DFT results

Crystal & Symmetry & System & Theory & Remark & Volume [Å³ per atom] & measured \\
\hline
Ti₂CN & R-3m & at 10 GPa & r2SCAN+rVV10 & - & 9.4 & - \\
hcp Al & P63/mmc & -2.4% biaxial strain in the (0001) plane & SCAN & - & 16.0 & unstrained Al (Fm-3m): volume 16.41 Å³/atom (diffraction) \\
rock-salt SnTe & - & - & r²SCAN & - & 32.3 & volume 31.55 Å³/atom (diffraction) \\
W4SeTe7 & Pm & - & PBE+D3(BJ) & - & 24.2 & - \\
RuRb₃F₆ & I4/mmm & - & MACE-MPA-0 (machine-learned potential) & - & 20.9 & - \\
Rh₂VTa & P4/mmm & - & GGA-PBEsol & - & 14.3 & - \\
Ca2AuAs & Fm-3m & +1.5% biaxial strain in the (110) plane & CHGNet 0.3.0 (machine-learned potential) & - & 24.6 & - \\
cubic AlP & - & - & r²SCAN & - & 20.5 & - \\
Sc4InN5 & I4/mmm & - & BLYP & - & 12.2 & - \\
TaAlBa₂O₆ & P4/mmm & - & GGA-PBEsol & - & 12.8 & - \\
ordered Sn₀.₅Ge₀.₂₅Si₀.₂₅ & P3m1 & at 1.5 GPa & GGA-PBE & - & 28.0 & - \\
AgPtNb₃W₃ & Pmmm & - & PET-MAD-S 1.6 (machine-learned potential) & - & 16.7 & - \\
Ba2MgIrO6 & Fm-3m & - & MACE-MPA-0 (machine-learned potential) & not the ground state & 13.8 & - \\
Ni₃Co₃Fe₂ & P-4m2 & -1.6% biaxial strain in the (001) plane & GGA-PBE & - & 10.9 & - \\
Li & Fm-3m & - & GGA-PBEsol & doubtful: the k-mesh, or the interpolation on it, may be too coarse & 20.2 & volume 21.35 Å³/atom (diffraction) \\
Ti₃Ca₂BaO₉ & Cmmm & - & rigid-ion Morse (force field) & - & 11.9 & - \\
InCuSe₂ & Pmn2₁ & - & SevenNet-l3i5 (machine-learned potential) & - & 25.6 & InCuSe2 (I-42d): volume 24.30 Å³/atom (293 K, diffraction) \\
MoHfTi₂C₄ & P2/m & - & GGA-PBE & - & 10.8 & - \\
PtZrS₄ & C2/m & -0.75% biaxial strain in the (100) plane & PET-OMat-S+D3(BJ) (machine-learned potential) & - & 20.0 & - \\
alpha′-FeCo & - & at 7.5 GPa & GGA-PBE & - & 11.1 & FeCo (Pm-3m) at ambient pressure: volume 11.66 Å³/atom (diffraction) \\
α-Sn & - & - & MACE-MPA-0 (machine-learned potential) & - & 35.8 & volume 34.19 Å³/atom (diffraction) \\
AlRuLa₂O₆ & I4/m & -0.75% biaxial strain in the (001) plane & GGA-PBEsol & - & 11.3 & - \\
rock-salt ScN & Fm-3m & - & r²SCAN & - & 11.5 & volume 11.46 Å³/atom (diffraction) \\
Tl₂SbBi & P4/mmm & +1% uniaxial strain along [001] & PET-OMAD-S (machine-learned potential) & - & 29.1 & - \\